First-principles data

With r²SCAN+U, we obtain for the (010) surface of NiCr2O7 (space group P-1) a surface energy of 0.2 J/m2. With DFT-r2SCAN, we obtain for VMo2Tc (space group Fm-3m) (remark: the magnetic order is undecided) a max. atomic moment of 0.14 μB, a saturation magnetization of 0.01 T, a magnitude of the spin polarisation of the Fermi-level density of states of 1 % and an E(lowest non-FM order) − E(FM) of 0.0 meV per magnetic atom. With DFT-HSE06, we obtain for Na8Li(CN2)3(N3)3 (space group No. 221) a computed energy band gap of 4.2 eV. Calculations on Ac2PdHg (space group No. 225) with DFT-r2SCAN yield a ΔEf of -0.6 eV/atom. With DFT-r2SCAN, we obtain for Y2AlTeSeBr3Cl2 (space group No. 5) a ΔEf of -1.9 eV/atom. With Boltzmann equation in r²SCAN, we obtain for tetragonal chalcocite (copper(I) sulfide) (temperature: 300) a mean κ_lat at T = 300 K obtained by solving the phonon Boltzmann equation with r2SCAN force constants of 1.11 W/mK, a lattice thermal conductivity along the least conductive direction at 300 K (BTE, r2SCAN) of 0.91 W/mK, a ratio of maximum to minimum directional lattice thermal conductivity at 300 K from the Boltzmann transport equation with the r2SCAN functional of 1.33, an average phonon linewidth-to-frequency ratio at 300 K from the Boltzmann transport equation with r2SCAN of 6.20 % and an off-diagonal share of the lattice thermal conductivity at 300 K from r2SCAN Boltzmann transport of 20.16 %. In the lab, Cu2S (phase not stated) shows a thermal conductivity of 0.00418 W/(cm K), or 0.418 W/(m K) (293.2 K). Calculations on Cd2GaF7 (space group No. 14) with DD-r²SCANH with spin-orbit coupling yield a computed energy band gap of 8.4 eV. Calculations on CrHf2Ge2TaN8 (space group No. 17) with DFT-r2SCAN yield an increase in Raman shift of the highest-energy Raman-allowed mode under a linear compression of 1% of 37.5 cm-1. With DFT-r2SCAN, we obtain for Ca3AgHClF3 (space group No. 44) a modulus of elasticity in shear of 10 GPa and an elastic modulus of 28 GPa. With r²SCAN with independent particles and HSE06's gap, at 589 nm, we obtain for Pb6Lu2O9 (space group No. 66) a birefringence at 589 nm (if below the direct band gap) of 0.086 and an index of refraction at λ = 589 nm (if hν is below the direct bandgap) of 2.43. With DFT-r2SCAN, we obtain for K12MoO6 (space group R-3) a ΔEf of -1.2 eV/atom. Calculations on Ca5Y3Cu8O16 (space group No. 123) with r²SCAN, from the optical spectrum yield a Drude plasma frequency of 3.86 eV. With DFT-HSE06, we obtain for delafossite CuGaO2 (space group R-3m) (temperature: 300) a lattice thermal conductivity along the most conductive direction at 300 K from the Boltzmann transport equation with HSE06 of 44.77 W/mK, an isotropic average of κl at 300 K in the absence of isotopic disorder (HSE06 Boltzmann transport calculation) of 31.69 W/mK, a proportion of heat-carrying phonon scattering due to 4-phonon interactions at 300 K (Peierls-Boltzmann equation, HSE06 hybrid functional) of 8.6 %, a thermal-conductivity-weighted median phonon mean free path at 300 K from HSE06 BTE calculations of 145.7 nm, a lattice thermal conductivity along the a axis at 300 K from the Boltzmann transport equation with HSE06 of 24.32 W/mK and a lattice thermal conductivity along the b axis at 300 K from the Boltzmann transport equation with HSE06 of 24.32 W/mK. With revTPSS, we obtain for B2 ScPt an atomic volume of 17 A^3/atom. When it is measured, the volume is 17.45 Å³/atom (diffraction). Calculations on CsGaSb4 (space group No. 62) (wavelength: 670, thickness: 2000, diameter: 20, bias: 3, gap: HSE06, bands: semilocal) with a photodiode's simulation (drift-diffusion, with HSE06's gap and AMSET on r²SCAN's bands) yield a photodiode cut-off frequency of 9.79 GHz, a QE at 670 nm of 100 %, an efficiency-bandwidth product of 9.79 GHz and a saturation photocurrent per unit area of 690.6 A/cm². With DFT-r2SCAN, we obtain for the (001) facet of LaV3O9 (space group No. 11) a surface energy of 0.4 J/m2. Calculations on Ba3Ga2Ge2 (space group No. 71) with DFT-r2SCAN yield a ΔEf of -0.7 eV/atom. With r²SCAN+rVV10, we obtain for SnGeS4 (space group I-42m) an atomic volume of 24 A^3/atom. Calculations on AcCdPO (space group No. 166) with DFT-r2SCAN yield a ΔEf of -1.9 eV/atom. With DFT-r2SCAN, we obtain for ReOs3 (space group P63/mmc) an atomic volume of 14 A^3/atom. Calculations on MnTiSiO5 (space group C2/c) with HSE06, on the structure from r²SCAN+U, of the electrons alone, at long wavelengths yield a birefringence δ of 0.133 and an optical refractive index of 2.020. With DFT-r2SCAN, we obtain for the (110) facet of Fe5Co24 (space group No. 217) a surface energy of 2.4 J/m2. With DFT-r2SCAN, we obtain for FeCo6Ni3 (space group No. 123) a net spin moment of 1.6 μ_B/atom. Calculations on Na4Bi2O (space group P2/m) with vdW-DF3-opt2 yield a volumetric mass density of 5.45 g/cm^3, a decomposition energy (negative if stable) of 36 meV per atom and a D(EF) of 0.24 per eV per atom. Calculations on Ru4RhPdAg6Zn3Ge2Si (space group P4mm) with DFT-r2SCAN yield a net spin moment of 0.0 μ_B/atom. With HSEsol, we obtain for InGaTe2 (space group No. 140) a volumetric mass density of 6.29 g/cm^3 and a decomposition energy (negative if stable) of 76 meV per atom. With r²SCAN+rVV10, we obtain for CuAlOTe (space group No. 129) a ΔEf of -1.1 eV/atom. Calculations on NbTeS4 (space group No. 2) (wavelength: 633, thickness: 10) with DFT-r2SCAN yield a minimum plasma energy over polarizations of 0.22 eV, an intermediate-to-maximum principal plasma frequency ratio of 0.77, an optical reflectance for 633 nm light of 32 %, a quasi-static Q_LSPR (−ε1/ε2) at 633 nm of 0.00, a L* of 58 and an a* of 7. Calculations on MgFeScO4 (space group No. 91) (gap: HSE06, wavelength: 193, thickness: 500) with r²SCAN+U with independent particles and HSE06's gap yield a spread in the absorption edge across light polarizations of 0.03 eV, an abs. coeff. (193 nm) of 26.57 per μm, a photovoltaic efficiency limit for an absorber thickness of 500 nm of 0.0 %, an ion-clamped dielectric constant within the independent-particle approximation (IPA) of 3.84 and a νd of 26.3. With anisotropic Eliashberg theory in r²SCAN, we obtain for Nb5BeZn2 (space group I4/mcm) (spin-orbit: if heavy) a r2SCAN superconducting critical temperature from the anisotropic Eliashberg equations with any spin–orbit coupling (SOC) correction applied of 3.9 K. Calculations on Li4Pt (space group I4/m) with DFT-r2SCAN yield a ΔEf of -0.3 eV/atom. With DFT-r2SCAN, we obtain for ScMgZn2 (space group No. 225) a net spin moment of 0.0 μ_B/atom.